Benchmark for C3H2F3N (P212121)

Volume: calculated: r2SCAN+rVV10 11.45 Å³/atom | expt.: 12.58 Å³/atom (163 K, diffraction)